DFT results

We ran r2SCAN meta-GGA on BaMgSe2 (Cmcm, No. 63) and found that its volume is 30 Å³ per atom. When Rb3LuCl6 (R-3, No. 148) is calculated with r2SCAN meta-GGA, the volume is 35 Å³ per atom. We ran HISS+SOC on La2AgGa3 (P3m1) and found that its volume is 24 Å³ per atom. We ran rVV10 on mercury sulfide (HgS) (C2, No. 5) and found that its volume is 25 Å³ per atom. Measurements on HgS (F-43m) find a volume of 25.05 Å³/atom (diffraction). When Pt4Pd3Au5 (Cm, No. 8) is calculated with HSE12, the volume is 16 Å³ per atom. We ran r²SCAN+SOC on MgVGe (P4/nmm) (at 4 GPa) and found that its volume is 16 Å³ per atom. We ran DFT (PBEsol) on LaTeBr (P4/nmm, No. 129) and found that its volume is 29 Å³ per atom. When KNaTl2I4 (P2/m, No. 10) is calculated with mBEEF, the volume is 43 Å³ per atom.